- pyrite-type ruthenium disulfide, biaxial ε∥ = -0.75%, (001) plane: r2SCAN E(ε) − E(0) 2.751 meV/atom, average in-plane stress (σxx + σyy)/2 (tensile > 0) -3.729 GPa
- rhombohedral InAlAsBi in R3m, no. 160: PBE enthalpy of formation -0.12 eV atom⁻¹
- copper(II) iodide, freestanding sheet: PBE theoretical Eg 0.00 eV
- orthorhombic WReO6 in Pmma, no. 51, under uniaxial strain of +3% in the [100] direction: PBE theoretical Eg 0.00 eV
- 1:2 ordered perovskite barium magnesium niobate: r2SCAN electron effective mass m* 0.80 m0
- KLaMg2O4 in P4/mmm, +1.5% biaxial strain in the (001) plane: PBEsol electron effective mass m* 0.33 m0
- trigonal ordered ZnS0.5Se0.5 in P3m1, no. 156, +3% (0001) biaxial strain, out-of-plane dimension fixed: Stillinger-Weber (force field) E(ε) − E(0) 20.73 meV/atom, average in-plane stress (σxx + σyy)/2 (tensile > 0) 4.922 GPa
- monoclinic Lu2Pb2O7 in C2/m, no. 12: r2SCAN+rVV10 theoretical Eg 1.56 eV
- Co3Pt2Ni3 in P4mm: PET-OMat-S (machine-learned potential) enthalpy of formation -0.08 eV atom⁻¹
- Zr2MoN3 in P-3m1, +2% biaxial strain in the (0001) plane, other dimensions held: PBEsol D(E) averaged from about 0.2 eV below to about 0.2 eV above EF 0.561 states/eV per atom, E(ε) − E(0) 15.93 meV/atom, average in-plane stress (σxx + σyy)/2 (tensile > 0) 11.20 GPa
- tetragonal V4Au5 in I4/mmm, no. 139: PET-MAD-S 1.6 (machine-learned potential) elastic stiffness constant C44 70.60 GPa, Poisson's ratio νH in the Hill approximation 0.424
- LiTaO3 in R-3c: LDA (VWN) theoretical Eg 3.12 eV [measured: LiTaO3 (R3c): band gap = 4.7 eV]
- Cd2Zn2S3Se in P3m1: HSE06@PBE theoretical Eg 2.03 eV
- TiVO4 in I-4m2, started as Pmn21: PET-OMat-S (machine-learned potential) largest normal-mode wavenumber at the simulation cell's Brillouin-zone center 597.4 1/cm, ΔE relative to P-421m 7.25 meV/atom
- rhombohedral Ti3V2N5 in R-3m, no. 166, at 5 GPa: PET-MAD-S 1.6 (machine-learned potential) V/N 9.0 Å³ per atom
- cubic Cu2PdSn in F-43m, no. 216: r2SCAN D(E) averaged from about 0.2 eV below to about 0.2 eV above EF 0.298 states/eV per atom, ⟨vF⟩ 11.14 10⁵ m/s
- Mg3ZnO4 in Pm-3m, at 10 GPa: GW (G0W0@PBE) theoretical direct band gap 6.121 eV
- NiFe in R-3m, +1% uniaxial strain along [0001], other dimensions held: PBEsol total magnetic moment per atom 1.57 μB/atom [measured: unstrained Fe0.5Ni0.5 (alloy, Fm-3m): saturation moment per atom = 1.65 μB (magnetisation)]
- hexagonal zinc germanium nitride in P-6m2, no. 187: PBE+D3(BJ) V/N 12.9 Å³ per atom [measured: ZnGeN2 (Pna21): volume = 11.40 Å³/atom (diffraction)]
- tetragonal Ca2BiTaO6 in I4/m, no. 87: LDA enthalpy of formation -2.76 eV atom⁻¹
- SnSiWO6 in R3, +1.5% uniaxial strain along [0001]: AM05 theoretical Eg 1.28 eV
- orthorhombic Nb2MoSi6 in C222, no. 21: TPSS D(E) averaged from about 0.2 eV below to about 0.2 eV above EF 0.324 states/eV per atom
- trigonal In2GaPAs2 in P3m1, no. 156, under uniaxial strain of +3% in the [0001] direction: PBEsol a-axis lattice constant 4.130 Å, c 10.51 Å, D_calc 5.135 g/cm^3, avg. NN distance rNN 2.530 Å, shortest In–neighbor distance in the first coordination shell 2.555 Å, longest In bond length in the first coordination shell 2.686 Å
- trigonal ordered WS1.5Se0.5 in P3m1, no. 156, under uniaxial strain of +1% in the [11-20] direction: PET-OMAD-S+D3(BJ) (machine-learned potential) V/N 17.2 Å³ per atom
- monoclinic Ta2W2MoC5 in C2, no. 5, at 8 GPa: PBEsol D(E) averaged from about 0.2 eV below to about 0.2 eV above EF 0.499 states/eV per atom
- orthorhombic PbSnPF in Amm2, no. 38, at 1 GPa: r2SCAN D(E) averaged from about 0.2 eV below to about 0.2 eV above EF 0.199 states/eV per atom, ⟨vF⟩ 5.572 10⁵ m/s
- YNbO4 in P-4m2, at 20 GPa: SCAN V/N 10.6 Å³ per atom [measured: YNbO4 (C2/c) at ambient pressure: volume = 12.22 Å³/atom (diffraction)]
- trigonal NbSeTe in P3m1, no. 156: LDA (remark: doubtful) D(E) averaged from about 0.4 eV below to about 0.4 eV above EF 0.801 states/eV per atom
- monoclinic Hf2TiVO8 in P2/m, no. 10: SevenNet-0 (machine-learned potential) softest optical mode frequency at q = 0 (negative if unstable) -144.8 1/cm
- orthorhombic Sr2Ru2N3F3 in Fmm2, no. 42: PBE enthalpy of formation -1.31 eV atom⁻¹
- cubic ordered Sc0.75In0.25N in P-43m, no. 215: PBEsol0 theoretical direct band gap 4.019 eV
- tetragonal W7Nb in P-4m2, no. 115, under uniaxial strain of -0.8% in the [100] direction: GFN1-xTB (tight binding) E(ε) − E(0) 2.263 meV/atom, axial stress under uniaxial loading (tensile positive) -5.435 GPa